We ran PBEsol on ZrNi6Ge3Si3 (P-6m2) and found that its ρ is 7.553 g/cc, its avg. NN distance rNN is 2.396 angstrom, its a-axis lattice constant is 4.967 angstrom, its cell length c is 7.670 angstrom and its average Ni-site bond length (10 nearest neighbors) is 2.466 angstrom.

We ran PBEsol on Li2TiO3 (C2/c) and found that its ρ is 3.560 g/cc, its avg. NN distance rNN is 1.981 angstrom, its a-axis lattice constant is 5.136 angstrom, its unit-cell parameter b is 8.558 angstrom, its cell length c is 5.020 angstrom and its angle β between the conventional lattice vectors a and c is 111.9 °. When Li2TiO3 (β, C2/c) is measured, the density is 3.411 g/cm³ (ceramic, biphasic sample, nominal 90 mol% Li2TiO3 in Li4SiO4, XRD Rietveld refinement).

We ran PBE+D3(BJ) on SbB3N4 (Imm2) and found that its ρ is 3.341 g/cc, its avg. NN distance rNN is 1.480 angstrom, its a-axis lattice constant is 2.637 angstrom, its unit-cell parameter b is 12.88 angstrom, its cell length c is 6.151 angstrom and its average Sb-site bond length (3 nearest neighbors) is 2.235 angstrom.

We ran PBEsol on ZnCr2O4 (I4_1/amd) and found that its ρ is 5.489 g/cc, its avg. NN distance rNN is 1.958 angstrom, its a-axis lattice constant is 5.889 angstrom, its cell length c is 8.144 angstrom and its average Zn-site bond length (4 nearest neighbors) is 1.950 angstrom. As measured, it has a = 5.889, c = 8.317 Å (6.9 K, synchrotron X-ray powder diffraction). As measured, ZnCr2O4 (Fd-3m) has a density of 5290 kg/m³.

We ran PBEsol on CSi7 (R3m) and found that its ρ is 2.472 g/cc, its avg. NN distance rNN is 2.179 angstrom, its a-axis lattice constant is 3.654 angstrom, its cell length c is 36.37 angstrom and its average C-site bond length (4 nearest neighbors) is 2.110 angstrom.

When CdSiBi2 (I-42d) is calculated with PBEsol, the ρ is 7.026 g/cc, the avg. NN distance rNN is 2.736 angstrom, the a-axis lattice constant is 6.527 angstrom, the cell length c is 12.39 angstrom and the average Bi-site bond length (4 nearest neighbors) is 2.782 angstrom.

When B2 MnHg is calculated with PBE (remark: not the ground state), the ρ is 11.50 g/cc, the avg. NN distance rNN is 2.883 angstrom, the a-axis lattice constant is 3.329 angstrom and the average Mn-site bond length (12 nearest neighbors) is 3.032 angstrom. As measured, it has a = 3.316 Å (CsCl type).

We ran PBE on TiNi (P-6m2) and found that its ρ is 6.416 g/cc, its avg. NN distance rNN is 2.597 angstrom, its a-axis lattice constant is 2.799 angstrom, its cell length c is 4.065 angstrom and its average Ni-site bond length (12 nearest neighbors) is 2.698 angstrom. As measured, TiNi (high-temperature phase, Pm-3m) has a density of 6.45 g/cm³ (Nitinol, near-equiatomic).